DFT results

At the optB88-vdW level, TaNbS5 (space group #38) shows a mean atomic volume of 25 A^3/atom.

At the GGA-PBEsol level, CaTeO3 (space group #11) shows a mean atomic volume of 15 A^3/atom. In experiments on CaTeO3 (P-1), the volume is 16.41 Å³/atom (200 K, diffraction).

At the PBE+D3(BJ) level, SbB7N8 (space group #8) shows a mean atomic volume of 11 A^3/atom.

According to GGA-PBEsol, Mg6Zn2Te7Se (space group Imm2) has a mean atomic volume of 25 A^3/atom.

At the PET-OMat-S+D3(BJ) (machine-learned potential) level, ordered HgSe0.2Te0.8 (space group #8) (-0.5% isotropic strain within the (001) plane) shows a mean atomic volume of 34 A^3/atom.

According to GGA-PBE, monoclinic Rb2MoO4 (+1% axial strain in the [100] direction) has a mean atomic volume of 21 A^3/atom. In the lab, unstrained Rb2MoO4 (C2/m) shows a volume of 20.24 Å³/atom (diffraction).

According to GGA-PBEsol, InAlPSb (space group #25) (+1.2% axial strain in the [001] direction) has a mean atomic volume of 27 A^3/atom.

At the GGA-PBEsol level, HfTi2Ni2Si3 (space group #6) shows a mean atomic volume of 14 A^3/atom.

According to MACE-MPA-0 (machine-learned potential), ScAlO3 (space group #160) has a mean atomic volume of 11 A^3/atom. Measurements on ScAlO3 (Pnma) find a volume of 9.30 Å³/atom (293 K, diffraction).

At the MACE-MPA-0 (machine-learned potential) level, Eu2OTe (space group #166) (+0.8% axial strain in the [11-20] direction) shows a mean atomic volume of 24 A^3/atom.

According to r²SCAN, Ba2LaNbO6 (space group #12) (-3.6% isotropic strain within the (001) plane) has a mean atomic volume of 16 A^3/atom. Experimentally, unstrained Ba2LaNbO6 (C2/m) has a volume of 16.10 Å³/atom (diffraction).

At the GGA-PBEsol level, Al4Ga3P5As2 (space group #160) shows a mean atomic volume of 21 A^3/atom.